With r²SCAN, we obtain for cubic NbNi₄Ir (F4̄3m) a volume per atom of 12.0 A^3/atom. With r²SCAN, we obtain for tetragonal Mg₂Ga₄Ge (I4/mmm) a volume per atom of 18.8 A^3/atom. Calculations on FrNa2Be6(BO3)5 (C2) with r²SCAN yield a volume per atom of 11.2 A^3/atom. Calculations on monoclinic LiPbRu₂O₈ (C2/m) with r²SCAN yield a volume per atom of 15.1 A^3/atom. Calculations on tetragonal CrNiRh₂ (I4/mmm) with r²SCAN yield a volume per atom of 12.8 A^3/atom. With r2SCAN+rVV10, we obtain for monoclinic GaUCl₆ (C2/m) a volume per atom of 29.7 A^3/atom. Calculations on trigonal LaYZn₂Ga₂ (P3m1) with r²SCAN yield a volume per atom of 21.6 A^3/atom. Calculations on trigonal CoSO₄ (P3₁21) with r2SCAN+U yield a volume per atom of 13.2 A^3/atom. In the lab, CoSO4 (Pnma) shows a volume of 11.45 Å³/atom (diffraction). With r²SCAN, we obtain for LaRhPd (Imma) a volume per atom of 19.2 A^3/atom. With r²SCAN, we obtain for orthorhombic Mn₄Fe₂P₃ (Amm2) a volume per atom of 12.3 A^3/atom. With r2SCAN+rVV10, we obtain for tetragonal HgSe (P4₂/mnm) a volume per atom of 30.5 A^3/atom. In experiments on HgSe (F-43m), the volume is 28.07 Å³/atom (diffraction). Calculations on monoclinic Na₂ZnHf₂Se₆ (C2/m) with r2SCAN+rVV10 yield a volume per atom of 24.0 A^3/atom. With r2SCAN+rVV10, we obtain for hexagonal Ca₆SiBi₂ (P6̄2m) a volume per atom of 30.7 A^3/atom. With r2SCAN+U, we obtain for orthorhombic InNpO₄ (Cmmm) a volume per atom of 13.8 A^3/atom. Calculations on orthorhombic Li₂PdPb₂ (Fddd) with r²SCAN yield a volume per atom of 21.5 A^3/atom. With r²SCAN, we obtain for CrNi2Pt8 (C2/m) a volume per atom of 14.4 A^3/atom. With r²SCAN, we obtain for monoclinic V₄Ga₃Al (Pm) a volume per atom of 14.5 A^3/atom. Calculations on tetragonal BiPaO₄ (I4₁/amd) with r²SCAN yield a volume per atom of 13.7 A^3/atom. With r²SCAN, we obtain for orthorhombic Sr₂BiVO₆ (Cmc2₁) a volume per atom of 16.5 A^3/atom. With r²SCAN, we obtain for tetragonal NbPt₂Cu (I4/mmm) a volume per atom of 14.8 A^3/atom. Calculations on C7H6MnN4O2 (P21/c) with r2SCAN+rVV10 yield a volume per atom of 9.5 A^3/atom. With r²SCAN, we obtain for ThHf2N4 (Cmcm) a volume per atom of 13.3 A^3/atom. Calculations on Pr2Zn6Ge3 (P-62m) with r²SCAN yield a volume per atom of 18.8 A^3/atom. In the lab, it shows a volume of 18.90 Å³/atom (diffraction). With r²SCAN, we obtain for cubic PdPtCu₂ (Fm3̄m) a volume per atom of 13.3 A^3/atom.